Simulation summary

[r2SCAN] SrTl4 (I4/m): mass per unit volume = 9.85 g/cc, signed distance to the hull of all other phases (positive above) = 33 meV/atom, cohesive energy E_c = 2.26 eV/atom, density of states at the Fermi level = 0.41 per eV per atom
[r2SCAN+rVV10] BrF3 (P2_12_12_1): calculated band gap E_g = 2.89 eV
[r2SCAN+rVV10] KYO2 (P6_3/mmc): heat of formation = -3.07 eV/atom
[r2SCAN] TiPdAu2 (Pmmn): mass per unit volume = 14.10 g/cc, signed distance to the hull of all other phases (positive above) = -4 meV/atom, cohesive energy E_c = 4.37 eV/atom, density of states at the Fermi level = 0.37 per eV per atom
[r2SCAN] Rb2AuTl (I4/mmm), NSP calculation: heat of formation = 0.01 eV/atom
[HSE06] KAlAsH (P3m1): calculated minimum direct band gap = 3.06 eV
[Boltzmann equation in PET-MAD, on a structure that the potential relaxed and DFT didn't] Tl2Cu2TiS4 (P4_2/mcm), temperature: 300: proportion of lattice thermal conductivity due to interband phonon tunnelling at 300 K (Boltzmann transport, machine-learned interatomic potential) = 21 %, relative weight of the four-phonon channel in the scattering of phonons that carry heat, from MLIP-based Boltzmann transport at 300 K = 28 %, MFP below which phonons contribute 50% of κ_lat at 300 K (ML potential, BTE) = 2.9 nm
[r2SCAN+rVV10, for the best-conducting or the mean polarisation] AgO (Cccm): lowest plasmon energy ħω_p (highest-conductivity or averaged polarization) = 1.68 eV
[Boltzmann equation in r2SCAN] Li2PtO2 (Immm), temperature: 300, grain: 20: directionally averaged lattice thermal conductivity κ_L at 300 K from the r2SCAN phonon BTE = 14.12 W/m·K, κ_l,avg at T = 300 K and grain size d = 20 nm from r²SCAN Boltzmann transport calculations = 5.71 W/m·K
[optB86b-vdW] TeIBr (Pnma): mass per unit volume = 5.28 g/cc, signed distance to the hull of all other phases (positive above) = 31 meV/atom
[r2SCAN] MgGeP2 (I-42d): heat of formation = -0.40 eV/atom
[r2SCAN] NiB (Cmcm): volume = 7.9 Å³/atom; vs lab value: volume 8.02 Å³/atom (diffraction)